Calculated properties

When Cr3Al2C2 [Cmmm] (on the lattice of Cr3Al2B2) is calculated with DFT-PBEsol, the magnetic moment per atom is 0.3 μB/atom.

We ran DFT-HSE06 on Pt3Mn4 [R3] (at 5 GPa) (remark: not the ground state) and found that its magnetic moment per atom is 2.5 μB/atom.

When C4H14I2CoN2O6 [P21/c] is calculated with DFT-r2SCAN, the magnetic moment per atom is 0.1 μB/atom.

When Fe2Pd9Bi [I4/mmm] (at 2.5 GPa) is calculated with DFT-PBEsol (remark: not the ground state), the magnetic moment per atom is 0.7 μB/atom.

When PdNi$_{2}$Co$_{2}$In [P3m1, No. 156] is calculated with WC, the magnetic moment per atom is 0.6 μB/atom.

When Pt$_{3}$Ni$_{3}$Zn$_{2}$ [Pmmm, No. 47] is calculated with DFT-PBEsol, the magnetic moment per atom is 0.2 μB/atom.

We ran DFT-r2SCAN on K$_{2}$OsBr$_{6}$ [Fm$\bar{3}$m, No. 225] (uniaxial strain ∥ [111]: -2%) and found that its magnetic moment per atom is 0.2 μB/atom.

We ran PBEsol+SOC on Fe [Fm$\bar{3}$m, No. 225] (uniaxial strain ∥ [111]: +1.5%) (remark: doubtful) and found that its magnetic moment per atom is 0.4 μB/atom. Measurements on unstrained Fe (Im-3m) find a saturation moment per atom of 2.22 μB (magnetization).